At the hybrid DFT (HSE06) level, Janus SnSSe [P3m1] shows a computed lowest direct bandgap of 1.890 eV. At the DFT (LDA) level, GaB3N2As2 [Pmm2] (pressurized to 4 GPa) shows a computed lowest direct bandgap of 0.919 eV. At the DFT (r2SCAN) level, Sc2GaN3 [Immm] (+1.2% uniaxial strain along [100]) shows a computed lowest direct bandgap of 2.175 eV. According to HSEsol, Sn3SSe5 [P3m1] (-3% uniaxial strain along [0001]) has a computed lowest direct bandgap of 1.330 eV. Experiment gives unstrained Sn3SSe5 (alloy, P-3m1) an optical gap of 1.41 eV (300 K, piezoreflectance). At the GW (G₀W₀@PBE) level, MgSnO3 [Pm-3m] shows a computed lowest direct bandgap of 3.156 eV. At the HSE06@PBE level, CdSiAs2 [I-42d] (cell parameters taken from ZnSiAs2) shows a computed lowest direct bandgap of 1.877 eV. Experimentally, unstrained CdSiAs2 (I-42d) has a band gap of 1.52 eV. According to hybrid DFT (HSE06), a sheet of SnS2 has a computed lowest direct bandgap of 2.040 eV. According to GFN1-xTB (tight binding), GeSi5C2 [Pmm2] (-0.5% isotropic strain within the (001) plane) has a computed lowest direct bandgap of 0.618 eV. At the DFT (LDA) level, AlB7N8 [P-6m2] (pressurized to 2 GPa) shows a computed lowest direct bandgap of 2.368 eV. According to rev-vdW-DF2, a sheet of GaTe has a computed lowest direct bandgap of 1.708 eV. According to PBE0, In2GaAlSb4 [P-4m2] (ε_[001] = +3%, uniaxial) has a computed lowest direct bandgap of 1.202 eV. At the DFT (r2SCAN) level, MgGePb2N4 [I-4] shows a computed lowest direct bandgap of 0.654 eV. At the PBE+D3(BJ) level, PbSiCl6 [C2] shows a computed lowest direct bandgap of 3.591 eV. At the DFT (PBEsol) level, SiO2 [R32] shows a computed lowest direct bandgap of 5.615 eV. In the lab, SiO2 (P42/mnm) shows an optical gap of 8.75 eV (single crystal, 290 K, optical absorption threshold). According to DFT (PBEsol), LiAgCl2 [R-3m] has a computed lowest direct bandgap of 2.896 eV. According to DFT (r2SCAN), WO3 [Pbca] (remark: doubtful) has a computed lowest direct bandgap of 1.777 eV. As measured, WO3 (P21/c) has a smallest direct gap of 3.5 eV (direct optical gap, photoelectrochemical). At the hybrid DFT (HSE06) level, LaBiAl2O6 [R32] shows a computed lowest direct bandgap of 3.974 eV. At the r2SCAN+D3(BJ) level, Ga4Te2SeS [P3m1] shows a computed lowest direct bandgap of 0.788 eV. At the PW91 level, an atomically thin sheet of CaI2 shows a computed lowest direct bandgap of 4.404 eV. At the DFT (LDA) level, alpha-Cr2O3 shows a computed lowest direct bandgap of 1.386 eV. When Cr2O3 (corundum, R-3c) is measured, the smallest direct gap is 3.2 eV (film, 300 K, UV-Vis-IR absorption). At the hybrid DFT (HSE06) level, SiC [P-6m2] (uniaxial ε_[1-100] = +2%, ε_⊥ = 0) shows a computed lowest direct bandgap of 2.618 eV. Experimentally, unstrained SiC (3C, F-43m) has a smallest direct gap of 6.0 eV (298 K). At the PBE+D3(BJ) level, In4Te2SeS [P3m1] (sheared by +6.75% between the [0001] and [1-100] axes) shows a computed lowest direct bandgap of 0.220 eV. According to HSE06@PBE, PbSi9 [I-4] (sheared by +3.6% between the [110] and [001] axes) has a computed lowest direct bandgap of 1.508 eV. According to HSE06@PBE, Mg2GeSiO6 [R3] has a computed lowest direct bandgap of 6.294 eV.